Simulation summary

| Formula | Symmetry | experiment | Method | K<sub>0</sub> [GPa] |
|---|---|---|---|---|
| ScIn<sub>3</sub>Ga<sub>6</sub>O<sub>12</sub>N<sub>2</sub> | No. 156 | - | r²SCAN | 196 |
| Ag<sub>2</sub>HgGeTeSe<sub>3</sub> | No. 8 | - | r2SCAN+rVV10 | 38 |
| Rb2K3TlCd2Ga2Se8 | P21 | - | r²SCAN | 18 |
| aluminum antimonide | No. 55 | AlSb (zincblende, F-43m): bulk modulus 58.2 GPa | r2SCAN+rVV10 | 50 |
| LiCaBiN<sub>2</sub> | No. 47 | - | r²SCAN | 33 |
| CdGa<sub>2</sub>SiP<sub>4</sub> | No. 111 | - | r²SCAN | 84 |
| AlBPN | R3m | - | r2SCAN+rVV10 | 178 |
| ScPd<sub>2</sub>Ge | No. 225 | - | GGA-PBEsol | 146 |
| 2H-barium nickelate | - | - | r²SCAN | 99 |
| Li<sub>2</sub>AlB<sub>2</sub> | No. 166 | - | r2SCAN+rVV10 | 60 |
| Nb<sub>2</sub>NiSe<sub>6</sub> | No. 164 | - | r2SCAN+rVV10 | 46 |
| Cu<sub>2</sub>Ta<sub>2</sub>TeSe<sub>3</sub> | No. 156 | - | r²SCAN | 104 |
| TiGe<sub>7</sub>O<sub>16</sub> | No. 3 | - | r²SCAN | 258 |
| calcite CaCO3 | R-3c | bulk modulus 76.8 GPa (calcite, isotropic polycrystal average) | r²SCAN | 83 |
| Na<sub>2</sub>YO<sub>2</sub>F | No. 164 | - | r²SCAN | 76 |
| lanthanum ditelluride | No. 129 | - | r2SCAN+rVV10 | 59 |
| MgAl<sub>2</sub>SnAs<sub>4</sub> | No. 82 | - | r2SCAN+rVV10 | 66 |
| open-framework silicon (Si24) | - | bulk modulus 91 GPa (powder, synchrotron X-ray diffraction in a diamond anvil cell) | r²SCAN | 91 |
| CrMn<sub>5</sub>Al<sub>2</sub>Si<sub>10</sub> | No. 3 | - | r²SCAN | 179 |
| NaFePtO4 | P21/c | - | r2SCAN+U | 157 |
| Ge<sub>6</sub>Sb<sub>3</sub>As | No. 6 | - | r2SCAN+rVV10 | 39 |
| Y5Cu2Bi | I4/mcm | - | r²SCAN | 61 |
| NaMgP | No. 186 | - | r²SCAN | 48 |
| LaYSb2Se6 | P21/c | - | r²SCAN | 29 |